First-principles data

AuPbBi (Fddd)
functional: WC
remark: doubtful: it includes the strain energy of another functional's geometry
relative total energy (P3m1 phase taken as zero): -31.21 meV/atom

CS₂ (P3̄m1)
functional: r2SCAN+rVV10
enthalpy of formation: 1.41 eV/atom

In₇GaSe₄S₄ (P3m1), -0.75% uniaxial deformation along [0001]
functional: BEEF-vdW
calculated smallest valence-to-conduction band gap at the same k-point: 0.729 eV

Ag2FeSiS4 (Pc), spins up-up-down-down
functional: LDA
magnetic moment: 0.00 Bohr magnetons per atom

YNaSn₂S₄ (P2/m), in the YAgSn₂S₄ lattice
functional: M11
calculated electronic band gap: 5.39 eV

W₂MoSe₆ (P6̄m2)
functional: r2SCAN+rVV10
volume per atom: 21.4 Å^3/atom

Mg₂Sn₄CN (P3̄m1)
functional: GGA-PBEsol
calculated electronic band gap: 0.00 eV

Ba₂WCuO₆ (I4/mmm), biaxially strained by -1% in the (001) plane
functional: r²SCAN
volume per atom: 13.4 Å^3/atom
experimental value: unstrained Ba2WCuO6 (I4/m): volume 13.37 Å³/atom (diffraction)

TlAuSe (P4/nmm)
functional: LDA
calculated electronic band gap: 0.00 eV

LaY₂RhPd₂Si₃ (Amm2)
functional: r²SCAN
crystal density: 6.908 g/cc
average nearest-neighbour interatomic distance: 2.691 angstrom
lattice parameter along the a axis: 3.924 angstrom
unit-cell edge length b: 12.29 angstrom
cell length c: 7.144 angstrom
mean Si-site bond distance (CN = 12): 2.977 angstrom

MnPd₂Ga (Fm3̄m)
functional: GGA-PBEsol
DOS near EF (about ±0.2 eV): 0.486 states/eV per atom
average Fermi velocity: 6.281 10⁵ m/s
spin polarization near the Fermi level: -19.80 %
maximum spin magnetic moment on a single atom: 3.634 Bohr magnetons

Cs2VBr4I2 (I4/mmm)
functional: PBEsol+DMFT
calculated electronic band gap: 0.00 eV

BaCoSn₃ (I4mm), under +3.6% shear between [110] and [001]
functional: HSE06
DOS near EF (about ±0.2 eV): 0.340 states/eV per atom

W₃Ni (Pm3̄n)
functional: PET-OMat-S (machine-learned potential)
softest optical mode frequency at q = 0 (negative if unstable): 81.84 cm-1

SrMgSn2Se4 (Imma), Imma order with 62% unlike pairs
functional: PET-OMAD-S (machine-learned potential)
volume per atom: 25.9 Å^3/atom

Zr2S3 (C2/m), -2.25% uniaxial strain along [100]
functional: GFN1-xTB (tight binding)
calculated electronic band gap: 0.00 eV

Ca₂NbO₃ (Immm), in the Ca₂VO₃ lattice
functional: HSE06
remark: doubtful: a missing or small moment may come from starting with too little spin, or none
calculated electronic band gap: 0.00 eV

Nb₂Mo₂SeTe₇ (P3m1)
functional: rev-vdW-DF2
crystal density: 7.382 g/cc
average nearest-neighbour interatomic distance: 2.739 angstrom
lattice parameter along the a axis: 3.567 angstrom
cell length c: 27.56 angstrom
mean Nb-site bond distance (CN = 6): 2.790 angstrom

In₅AlGa₂PAs₇ (Pm), -4.5% biaxial (100) strain at constant perpendicular cell length
functional: B3PW91
calculated smallest valence-to-conduction band gap at the same k-point: 1.402 eV

NiO (R3̄m), -0.75% uniaxial deformation along [11̄00]
functional: PET-OMat-S (machine-learned potential)
volume per atom: 9.4 Å^3/atom
experimental value: unstrained NiO (Fm-3m): volume 9.08 Å³/atom (diffraction)

Hf₄ZnGaN₂ (P6̄m2), +2% uniaxial deformation along [112̄0]
functional: PET-OMAD-S (machine-learned potential)
volume per atom: 15.3 Å^3/atom

Pb₂MgSe₃ (Immm), biaxially strained by +2% in the (001) plane
functional: r²SCAN
volume per atom: 27.3 Å^3/atom

Sr₂SiS₄ (Ama2)
functional: TM
remark: doubtful: it includes the strain energy of another functional's geometry
enthalpy of formation: -1.70 eV/atom

B2 TiRu, +1.5% uniaxial deformation along [111]
functional: r²SCAN
DOS near EF (about ±0.2 eV): 0.223 states/eV per atom
average Fermi velocity: 7.389 10⁵ m/s
elastic strain energy: 2.243 meV/atom
uniaxial stress σ (positive in tension): 3.470 GPa

NbAu6Zn (P4/mmm)
functional: SevenNet-l3i5 (machine-learned potential)
enthalpy of formation: -0.03 eV/atom

Cr₈Ir (I4/mmm)
functional: r²SCAN
calculated electronic band gap: 0.00 eV

InB₂N₃ (P6₃/m)
functional: HSE06
remark: doubtful: it includes the strain energy of another functional's geometry
enthalpy of formation: -0.53 eV/atom

TiIrGa (P6₃/mmc)
functional: MACE-MPA-0 (machine-learned potential)
volume per atom: 15.0 Å^3/atom

C₁₈H₈N₄Te₂ (C2/m), biaxially strained by -2% in the (001) plane
functional: r2SCAN+D3(BJ)
volume per atom: 10.5 Å^3/atom

EuAgTeF (P4/nmm)
functional: HSE06
maximum spin magnetic moment on a single atom: 6.723 Bohr magnetons

UIrGe2 (Immm)
functional: GGA-PBEsol
enthalpy of formation: -0.40 eV/atom

Zr₂GaB (R3̄m), +1% biaxial (112̄0) strain at constant perpendicular cell length
functional: r²SCAN
average nearest-neighbour interatomic distance: 2.534 angstrom
shortest Zr–neighbor distance in the first coordination shell: 2.412 angstrom
longest center-to-vertex distance in the Zr coordination polyhedron: 2.425 angstrom